Formula	Symmetry	System	measured	Functional	Remark	IP [eV]
CuPt-ordered InGaSb2	R3m	(11-20) surface, 9.1 Å film	-	PBE+D3(BJ)	-	4.6
(10-10) wurtzite zinc oxide surface	-	5.7 Å thick film	ionisation energy = 7.82 eV ((10-10) face)	HSE06@PBE	-	7.4
3R-tungsten disulfide	-	freestanding sheet, 4 layers thick	WS2 (R3m): ionisation energy = 5.74 eV (film, 1 layer)	PBE+D3(BJ)	doubtful	4.9
monoclinic GaAlO3	C2/m	(001) surface, 11.0 Å film	-	LDA	-	7.1
MgZnO2 (magnesium zinc oxide)	Cm	(010) face, 4.9 Å thick film	-	PBE	-	5.6
Ge3H	-	freestanding sheet	-	r²SCAN	-	4.6
orthorhombic germanium selenide	-	freestanding sheet, 2 layers thick	GeSe (orthorhombic (GeS-type, Pnma)): ionisation energy = 5.47 eV (photoemission)	PBE0@PBE	-	5.2
HgTe	P3221	(10-10) surface, 17.8 Å film	HgTe (F-43m): ionisation energy = 5.5 eV (photoelectric threshold)	WC	-	4.8